compound; symmetry; system; theory; volume per atom [Å³ per atom]; observed
B3 ZnO; -; -; PBEsol; 12; ZnO (P63mc): volume 11.90 Å³/atom (293 K, diffraction)
ScCd₃ intermetallic; Fm3̄m; at 3 GPa; PBEsol; 20; ScCd3 (P63/mmc) at ambient pressure: volume 21.05 Å³/atom (diffraction)
Sn₅SbAs₆; Cm; -; r²SCAN; 26; -
WAl₄ intermetallic; Cm; +1% biaxial strain in the (010) plane; PBE; 16; -
lonsdaleite Si; -; +1.2% uniaxial strain along [1-100]; PBEsol; 20; unstrained Si (Fd-3m): volume 20.02 Å³/atom (diffraction)
LiSbF₂Br₂; Pmn2₁; -; PET-MAD-S 1.6+D3(BJ) (machine-learned potential); 21; -
Cd2HgTe3; I-4m2; -; PBEsol; 34; -
cubic PbTiO3; Pm-3m; -; PBEsol; 12; PbTiO3 (P4mm): volume 12.63 Å³/atom (diffraction)